Simulation summary

compound  symmetry  case  functional  remark  result  experiment
Li₄Co₃OF₈  #8  (100) biaxial strain, ε = +1%  SevenNet-0 (machine-learned potential)  -  energy relative to the unstrained cell 0.734 meV/atom; mean in-plane stress, positive in tension 1.159 GPa  -
K₂Ag₂SeTe  #99  under uniaxial strain of +0.8% in the [001] direction  HSE06@PBE  -  theoretical band gap 1.4 eV  -
S  Pmma  -  PBE  doubtful  volume 23 Å³ per atom  S (Fddd): volume 25.76 Å³/atom (298 K, diffraction)
CaIn₂  #194  (0001) biaxial strain, ε = +1.2%  r²SCAN  -  density of states within about 0.2 eV of the Fermi level 0.137 states/eV per atom; energy relative to the unstrained cell 2.838 meV/atom; mean in-plane stress, positive in tension 1.378 GPa  -
Pt₃TeSe₃S₂  #146  -  PBE  doubtful: it includes the strain energy of another functional's geometry  formation energy -0.3 eV per atom  -
high quartz (SiO₂)  -  -  BKS (force field)  -  elastic Debye temperature 444.5 K  SiO2 (amorphous): Debye temperature 499.3 K (298 K, from elastic constants, resonance)
PbZnSSe  P4/mmm  -  PBE  -  density of states within about 0.2 eV of the Fermi level 0.220 states/eV per atom; mean Fermi velocity 6.835 10⁵ m/s  -
PbSiC₂  #156  -  r2SCAN+rVV10  -  volume 14 Å³ per atom  -
Y₆SiC₂Pb  #123  -  LDA  -  volume 22 Å³ per atom  -
GaAlO₃  #8  -  SevenNet-0+D3(BJ) (machine-learned potential)  -  formation energy -2.5 eV per atom  -
rutile WO2  P42/mnm  -  r²SCAN  -  formation energy -2.0 eV per atom  WO2 (P21/c): formation enthalpy -570 kJ/mol (298 K)
TiSiC₂  #160  -  PBEsol  -  hole mass (harmonic mean over directions) 1.377 m_e  -
nisbite (NiSb₂)  -  (001) biaxial strain, ε = +1.2%  PBE  -  volume 22 Å³ per atom  unstrained NiSb2 (Pnnm): volume 19.00 Å³/atom (diffraction)
BaNi₂PAs  #99  under uniaxial strain of +1.6% in the [110] direction  MACE-MPA-0 (machine-learned potential)  -  energy relative to the unstrained cell 1.251 meV/atom; uniaxial stress, positive in tension 1.294 GPa  -
MgLaAlO4  I4mm  -  PBEsol  -  mean electron effective mass 0.35 electron masses  -
Pb₄TeSe₃  #221  -  GFN1-xTB (tight binding)  -  lowest optical phonon at the zone centre (negative if imaginary) -60.97 cm⁻¹  -
TaAlN  #129  -  PET-OMat-S (machine-learned potential)  without LO-TO splitting  highest zone-center phonon frequency 635 cm⁻¹  -
Ag3Ni  Pm-3m  -  PBEsol  -  volume 15 Å³ per atom  -
Pt₃In₂  #194  under uniaxial strain of -1.5% in the [0001] direction  PET-OMAD-S (machine-learned potential)  -  volume 18 Å³ per atom  -
InGa₃AlAs₅  #44  -  HSEsol  -  theoretical smallest direct gap 0.917 eV  -
NbO2  Pbca  -  PBE  -  density of states within about 0.4 eV of the Fermi level 0.561 states/eV per atom  -
HgZn₂Sn₃P₆  #115  (001) biaxial strain, ε = -1.5%  PBE  -  lattice constant a 4.024 Å; lattice constant c 17.66 Å; density 5.069 g/cm³; mean distance to the nearest neighbour 2.467 Å; shortest distance from Sn to its first shell of neighbours 2.538 Å; longest distance from Sn to its first shell of neighbours 2.547 Å  -
IrSn₂  #225  pressurized to 2 GPa  SevenNet-l3i5 (machine-learned potential)  -  volume 22 Å³ per atom  IrSn2 (Fm-3m) at ambient pressure: volume 21.22 Å³/atom (diffraction)
Ba₂NbSnO₆  #123  -  PBEsol  doubtful  density of states within about 0.2 eV of the Fermi level 0.151 states/eV per atom  -
Zr₂S₃Se  -  2D slab, +1.6% in-plane biaxial strain  PBEsol  doubtful  hole mass (harmonic mean over directions) 1.923 m_e  -
LiKTa₂O₆  #146  -  PBE  -  hole mass (harmonic mean over directions) 1.681 m_e  -
HgCdOSe  #156  -  PBE  -  density of states within about 0.2 eV of the Fermi level 0.190 states/eV per atom; mean Fermi velocity 2.320 10⁵ m/s  -
LaYAl₂O₆  #155  (0001) biaxial strain, ε = -1.5%  LAK  -  volume 11 Å³ per atom  -
Si₂GeN₄  #11  under uniaxial strain of -2% in the [100] direction  PBE  doubtful: it includes the strain energy of another functional's geometry  energy relative to the unstrained cell 8.392 meV/atom  -
VRuN  #119  -  r²SCAN  -  density of states within about 0.2 eV of the Fermi level 0.786 states/eV per atom  -
WSeTe  -  sheet  rev-vdW-DF2  doubtful  ionization potential 5.4 eV  -
CuInO₂  #99  in the CuGaO₂ lattice  PBE+D3(BJ)  -  density of states within about 0.2 eV of the Fermi level 0.328 states/eV per atom; mean Fermi velocity 5.262 10⁵ m/s  -